First-principles data

| formula | symmetry | theory | result | experiment |
|---|---|---|---|---|
| MnFe₄Si₃ | Amm2, #38 | DFT (r2SCAN) | magnetic moment 1.31 μB per atom | MnFe4Si3 (alloy, P63/mcm): saturation moment per atom 0.9523 μB (20 K, vibrating-sample magnetometry) |
| Hf3Al7 | C2/m | DFT (r2SCAN) | resistivity times mean free path along worst axis 17.7 ×10⁻¹⁶ Ω m² | - |